DFT results

GGA-PBE run on ordered W₀.₅Mo₀.₅O₃ (Pmma), -1% biaxial strain in the (100) plane (remark: doubtful: the gap is so narrow that the bands may be inverted) finished: CBM effective mass = 0.23 mₑ
GGA-PBEsol run on Mg6 N2 P1 Sb1 (P4/mmm) (remark: doubtful) finished: CBM effective mass = 0.24 mₑ
GGA-PBEsol run on Hf1 O8 Si1 Zr2 (Pmm2) finished: CBM effective mass = 0.40 mₑ
GGA-PBE run on Al1 Ga1 N10 Sc8 (R3̄m) (remark: doubtful: the gap is so narrow that the bands may be inverted) finished: CBM effective mass = 0.29 mₑ
LDA run on alpha-gallia (R3̄c) finished: CBM effective mass = 0.25 mₑ; vs experiment: Ga2O3 (alpha (corundum, rhombohedral), R-3c): electron mass = 0.316 m_e (film, along c, infrared ellipsometry)
GGA-PBEsol run on TiSiO4 (Cmmm) finished: CBM effective mass = 0.82 mₑ
r²SCAN run on C1 O6 Si2 (C222) finished: CBM effective mass = 0.54 mₑ
LDA run on N2 O1 Ti2 (Cmc2₁) finished: CBM effective mass = 0.90 mₑ
GGA-PBEsol run on anatase-type stannic oxide, -1.5% biaxial strain in the (100) plane finished: CBM effective mass = 0.23 mₑ; vs experiment: unstrained SnO2 (P42/mnm): electron mass = 0.3 m_e (density-of-states)
vdW-DF run on aluminium niobate (AlNbO₄) (P4̄m2) (remark: doubtful) finished: CBM effective mass = 0.77 mₑ
GGA-PBEsol run on La1 O9 Ta3 (C2/m), -1% uniaxial strain along [010] (remark: doubtful) finished: CBM effective mass = 0.46 mₑ
GGA-PBE run on marcasite-type ruthenium diarsenide (Pnnm), +3% biaxial strain in the (001) plane, other dimensions held finished: CBM effective mass = 0.79 mₑ
r2SCAN+D3(BJ) run on ordered In₀.₇₅Ga₀.₂₅Te (Pm) finished: CBM effective mass = 0.12 mₑ
GGA-PBE run on As1 Cl6 K2 Na1 (Fm3̄m), at 2 GPa finished: CBM effective mass = 0.53 mₑ
GGA-PBEsol run on ordered Sn₀.₂Si₀.₈C (R3m) finished: CBM effective mass = 0.39 mₑ
r²SCAN run on RbSn2P3O12 (R-3), +1.6% uniaxial strain along [0001], other dimensions held finished: CBM effective mass = 0.50 mₑ